formula; symmetry; system; observed; method; remark; net magnetic moment μ [μB/atom]
CsMn2P2; I4/mmm; -; -; DFT-PBE; -; 0.73
tetragonal HgBa2CoO4; P4/mmm; uniaxial strain ∥ [100]: +1.5%; -; DFT-PBE; -; 0.23
tetragonal LaMn4Zn8; I4/mmm; constrained to the LaMn4Al8 lattice; -; DFT-PBEsol; -; 0.80
orthorhombic Zn2MnGe2; Imm2; -; -; WC; -; 0.58
tetragonal MnCuZnAl; P4mm; sheared by +2.25% between the [100] and [001] axes; -; DFT-PBEsol; -; 0.60
Y2Mn2Se7; Fd-3m; -; -; DFT-PBEsol; not the ground state; 0.56
orthorhombic Hg2Mn2N; Cmmm; -; -; AM05; -; 0.00
K2NiF4-type Rb2MnF4; -; +1.5% biaxial (001) strain at constant perpendicular cell length; -; DFT (LDA); -; 0.00
L12 Pt3Fe; Pm-3m; -; Fe0.25Pt0.75 (alloy, Fm-3m): saturation moment per atom = 0.94 μB (4.2 K, magnetization); optB86b-vdW; not the ground state; 1.07
tetragonal Sr2MnFeO6; P4/mmm; sheared by +0.75% between the [110] and [001] axes; -; DFT-PBE; -; 0.67
orthorhombic CrNiAl; Amm2; -; -; DFT-PBE; -; 0.03
Ba2RuSnO6; P4/mmm; -; -; DFT-PBEsol; doubtful; 0.03
ZrVCl6; Fm-3m; on the lattice of ZrTaCl6; -; DFT-PBE; -; 0.38
CoNiAl2; Cmcm; -1% biaxial strain in the (001) plane; -; DFT-PBE; -; 0.07
orthorhombic CrSb2; Fdd2; +3% biaxial (010) strain at constant perpendicular cell length; unstrained CrSb2 (I4/mcm): saturation moment per atom = 0.4 μB (saturation moment); DFT (r2SCAN); -; 0.00
cubic CdCuAl4O8; F-43m; under biaxial strain of +1% in the (001) plane; -; vdW-DF; -; 0.07
tetragonal Sr2TiRuO6; P4/mmm; -2.25% biaxial (001) strain at constant perpendicular cell length; -; DFT-PBEsol; doubtful; 0.04
tetragonal CaFe2S4; I41/amd; -; -; DFT (r2SCAN); -; 0.00
orthorhombic ScCd2VO6; Cmc21; -; -; PBE+U; -; 0.00
CoV2RuO6; R3; -1% biaxial strain in the (0001) plane; -; DFT-PBEsol; -; 0.30
cubic BaRuO3; -; -; saturation moment per atom = 0.16 μB (3C cubic perovskite); DFT (r2SCAN); -; 0.43
orthorhombic K2EuSb5; Cmc21; -; -; PBE+U; -; 0.00
monoclinic ordered Cd0.5Zn0.5MnSe2; Pm; -; -; AM05+U; -; 0.00
orthorhombic MnNi3GaSi; Pmma; -; -; DFT-PBE; -; 0.00